DFT results

Experiment gives BaAu2 (P6/mmm) a volume of 27.44 Å³/atom (diffraction). At the mBEEF level, BaAu2 [P6/mmm] shows a volume of 29 Å³ per atom.
Measurements on unstrained H2CdO2 (Cm) find a volume of 9.85 Å³/atom (diffraction). At the r2SCAN meta-GGA level, γ-H2CdO2 (+3% equibiaxial strain in (001)) shows a volume of 10 Å³ per atom.
At the HSE06 hybrid DFT level, ordered Ba0.5Sr0.5As [P-6m2] (remark: doubtful: it includes the strain energy of another functional's geometry) shows a formation energy of -1.2 eV per atom.
According to LAK, Nb6MoPt [Pm-3] has a volume of 18 Å³ per atom.
According to r2SCAN meta-GGA, Ti4GaC2S [P-6m2] has a resistivity from phonons at 300 K (in the basal plane) of 16.18 μΩ cm, a resistivity from phonons at 300 K (along c) of 34.36 μΩ cm, an electron-phonon coupling constant λ of 0.181 and an electrons' mean free path at 300 K of 12.31 nm.
According to DFT (PBEsol), Sr2RuGa [R3m] (+0.75% equibiaxial strain in (0001)) has a lowest optical phonon at the zone centre (negative if imaginary) of 74.08 cm⁻¹.
At the GAM level, MoCo2B2 [I4/mmm] shows a volume of 9 Å³ per atom.
As measured, WSi2 (hexagonal, P6222) has a band gap of 0.4 eV (film, resistivity vs temperature). At the B3PW91 level, hexagonal WSi2 (+2% biaxial (10-10) strain at constant perpendicular cell length) shows a calculated band gap of 0.8 eV.